Compound, Symmetry, Case, experiment, Theory, Remark, Result
LiMgCoB6, Pmma, -, -, PBEsol with the coupling to phonons, -, γ 8.21 mJ/(mol K²)
Y3Pd8Sb4, Fm-3m, -, -, r²SCAN, -, magnetic moment per atom 0.0 μB per atom
AlGe2P, Pmm2, -, -, HSE, -, calculated bandgap energy 0.7 eV
AgScSe2, P-3m1, -, -, phonons at Γ and the response to a field (r2SCAN), -, εs (AMSET input) 23.4; effective phonon energy for polar optical scattering 25 meV
VW6O12, P1, -, -, r²SCAN, -, modulus of elasticity in shear 65 GPa; elastic modulus 162 GPa
Ga3AsS3, P63mc, (11-22) surface, -, r2SCAN+rVV10, may be polar, γ_surf 0.8 J/m²
Ba3CaTe2S3, P63/m, "temperature: 600, bands: hse06, carriers: electrons, doping: 19", -, perturbation theory (r2SCAN), -, ε∞ (AMSET input) 6.3
NiPd3O8 (100) surface, C2/m, no spin, -, r²SCAN, -, γ_surf 1.1 J/m²
YAcO3, Pnma, -, -, r²SCAN, -, incompressibility 140 GPa
ZrTe2S, P21/m, -, -, r2SCAN+D4, -, atomic volume 28 Å^3/atom
Li6BP(PO4)2, Pm, -, -, "an independent-particle absorption spectrum (r2SCAN, shifted to HSE06's gap)", -, calculated offset of the absorption edge above Eg 0.00 eV; birefringence at 589 nm 0.391; real refractive index (589 nm) 1.94
BaAu2Ga2, I4/mmm, (116) surface, -, r2SCAN+rVV10, -, γ_surf 0.9 J/m²
ScOBr, Pnma, -, -, r2SCAN+rVV10, -, modulus of elasticity in shear 18.1 GPa; elastic modulus 45.1 GPa
AuBr, P42/ncm, -, volume = 28.02 Å³/atom (diffraction), HSEsol, -, atomic volume 29 Å^3/atom
Ac2O3, C2/m, temperature: 300, -, Boltzmann equation in r2SCAN, -, "κl,avg at T = 300 K (r²SCAN) 1.67 W m⁻¹ K⁻¹; 300 K lattice thermal conductivity (LTC) in the lowest-κ direction from r2SCAN Boltzmann transport calculations 1.37 W m⁻¹ K⁻¹; ratio of maximum to minimum directional lattice thermal conductivity at 300 K from the Boltzmann transport equation with the r2SCAN functional 1.60; r2SCAN BTE mode-averaged phonon linewidth normalized by frequency at 300 K 4.50 %; off-diagonal fraction κOD/κL at 300 K (BTE, r2SCAN) 28.00 %"
LiCu2TaTe4, P-42m, temperature: 300, -, "Boltzmann equation in PET-MAD, on a structure that the potential relaxed and DFT didn't", -, "average phonon thermal conductivity at 300 K from Boltzmann transport with an ML potential 4.86 W m⁻¹ K⁻¹; MLIP-BTE lattice thermal conductivity κL in the best-conducting direction at 300 K 6.57 W m⁻¹ K⁻¹; lattice thermal conductivity along the least conductive direction at 300 K (BTE, machine-learned potential) 1.44 W m⁻¹ K⁻¹; ratio of κL along the most conductive direction to that along the least conductive at 300 K (Boltzmann transport, ML interatomic potential) 4.57; average lattice thermal conductivity without isotope scattering at 300 K from the Boltzmann transport equation with a machine-learned interatomic potential 4.92 W m⁻¹ K⁻¹; mean frequency-normalised phonon linewidth at 300 K from MLIP-based Boltzmann transport 2.06 %"